DFT results

PbTeO3 in P21/m; GGA-PBE; magnetic moment per atom: 0.00 μB/atom
trigonal MgLi₂O₂ in P3̄m1, No. 164; a fit to the RPA's screening (on r²SCAN's bands); inverse screening length: 1.41 Å⁻¹
tetragonal AgBaSeF in P4/nmm, No. 129; r²SCAN+rVV10; calculated density: 6.48 g/cm³; formation energy ΔEcp relative to the most competing phases: -64 meV per atom; E_coh: 4.55 eV per atom
NaHg2InO4 in C2/m; r²SCAN+rVV10; calculated density: 8.34 g/cm³; formation energy ΔEcp relative to the most competing phases: 33 meV per atom; E_coh: 3.24 eV per atom
monoclinic MoO₃·H₂O in P2₁, No. 4; r²SCAN; calculated density: 3.69 g/cm³; formation energy ΔEcp relative to the most competing phases: 0 meV per atom; E_coh: 4.73 eV per atom; vs measured: H2MoO4 (phase not stated): density = 3.11 g/cm³
hexagonal RhZrGe in P6̄2m, No. 189; isotropic Eliashberg theory in PBEsol; isotropic Eliashberg Tc: 5.3 K
trigonal Y₂KPS₂ in P3̄m1, No. 164; r²SCAN; average volume per atom: 24.9 Å^3/atom
tetragonal NaSb in P4/mmm, No. 123; r²SCAN+rVV10; magnetic moment per atom: 0.00 μB/atom
cubic TaInBa₂O₆ in Fm3̄m, No. 225; r²SCAN; conduction-band effective mass: 2.62 m0
cubic Al₅Cu₃ in F4̄3m, No. 216; r²SCAN, for the best-conducting or the mean polarisation (remark: above a zero of ε1 at 2.10 eV that is too damped to count); lowest plasmon excitation energy (polarization-averaged or polarized along the best-conducting direction): 16.93 eV
orthorhombic CdBaS₂ in Pnma, No. 62; r²SCAN; magnetic moment per atom: 0.00 μB/atom
CsInO2 in I-42d; r²SCAN; calculated density: 5.51 g/cm³
double perovskite WCa₃O₆; DD-r²SCANH with spin-orbit coupling; difference between the lowest direct and fundamental band gaps (E_dir − Eg) in DD-r2SCANH: 0.17 eV
hexagonal InNi₂Sb in P6̄m2, No. 187; r²SCAN; calculated density: 8.61 g/cm³; E_coh: 3.77 eV per atom; density of states at the Fermi level: 0.50 per eV per atom
trigonal Be₂CaSb₂ in P3̄m1, No. 164; r²SCAN; calculated density: 4.52 g/cm³; formation energy ΔEcp relative to the most competing phases: 46 meV per atom; E_coh: 3.35 eV per atom
scheelite WSrO₄ in I4₁/a, No. 88; r²SCAN; frequency of the highest optical mode at q = 0 neglecting LO–TO splitting: 933 1/cm; frequency of the most intense Raman mode in the 700–1400 cm⁻¹ range: 931 1/cm; Raman efficiency of the most intense line between 700 and 1400 cm⁻¹: 241.9 10⁻⁹ per cm and steradian; Raman efficiency summed over all non-longitudinal modes between 700 and 1400 cm⁻¹: 287.7 10⁻⁹ per cm and steradian; integrated intensity of the strongest Raman peak between 700 and 1400 cm⁻¹ relative to the whole spectrum: 37 %; vs measured: highest zone-centre phonon = 921 cm⁻¹ (room-temperature Raman scattering)
Ge(NH2)2 in P21; r²SCAN+rVV10; average volume per atom: 9.5 Å^3/atom
matlockite-type PbBrF; HSE; average volume per atom: 23.2 Å^3/atom; vs measured: volume = 22.10 Å³/atom (diffraction)
hexagonal Cu₂Pd₃Ge₄ in P6₃/mmc, No. 194; r²SCAN; average volume per atom: 15.8 Å^3/atom
V2Be in I4/mmm; GGA-PBE; computed VBM–CBM gap: 0.00 eV
La3Po4 in I41/amd; r²SCAN (remark: the magnetic order is undecided); max. atomic moment: 0.13 μB; Js: 0.03 T; absolute DOS spin polarization at EF: 35 %; ferromagnetic stabilization energy relative to the lowest competing magnetic order: 3 meV per magnetic atom
Ba7NiAl6Si7 in P-6m2; r²SCAN; spectral width of the hyperbolic region: 0.02 eV; C*ab: 2; L*: 67; a* (CIE 1976 L*a*b*): -1; b*: -2; minimum ħω_p over polarizations: 1.37 eV
Sr7Tl6Br2 in I4/mmm; r²SCAN; calculated density: 6.72 g/cm³; formation energy ΔEcp relative to the most competing phases: 42 meV per atom; E_coh: 2.70 eV per atom; density of states at the Fermi level: 0.37 per eV per atom
tetragonal LiKTe in P4/nmm, No. 129; r²SCAN+rVV10; calculated density: 3.25 g/cm³; formation energy ΔEcp relative to the most competing phases: -68 meV per atom; E_coh: 2.94 eV per atom
fluorite-type ScH₂; r²SCAN; 300 K resistivity of 8-nm-wide square nanowires calculated with the r²SCAN functional: 24.0 uOhm cm
half-Heusler LiCdAs in F-43m; r²SCAN+rVV10; magnetic moment per atom: 0.00 μB/atom
tetragonal NiTe₄ in I4̄m2, No. 119; r²SCAN+rVV10; calculated density: 5.90 g/cm³; formation energy ΔEcp relative to the most competing phases: 193 meV per atom; E_coh: 2.94 eV per atom; density of states at the Fermi level: 0.31 per eV per atom
tetragonal ZnTl₂GeTe₄ in I4̄2m, No. 121; r²SCAN with spin-orbit coupling; electronic band gap (r2SCAN meta-GGA, SOC included): 0.40 eV
tetragonal Cd₂SeCl₂ in I4̄m2, No. 119; r²SCAN+rVV10; calculated density: 4.57 g/cm³; E_coh: 2.67 eV per atom
orthorhombic AlLiSi₂N₄ in Cmc2₁, No. 36; r²SCAN; E_f: -1.34 eV per atom
Rb4Cd5O7 in C2/c, temperature: 300; r²SCAN; maximum directional lattice thermal conductivity at 300 K from the Boltzmann transport equation with r2SCAN: 1.01 W/m·K; isotope-pure κph at T = 300 K, averaged over directions (BTE, r2SCAN): 0.93 W/m·K; τ_4ph⁻¹/τ_tot⁻¹ for heat-carrying modes (r2SCAN-BTE, T = 300 K): 13 %; cutoff MFP giving half of the total lattice thermal conductivity at 300 K by the BTE with the r2SCAN meta-GGA: 6.6 nm
cubic PtPdSc₂ in Fm3̄m, No. 225; r²SCAN; average volume per atom: 17.7 Å^3/atom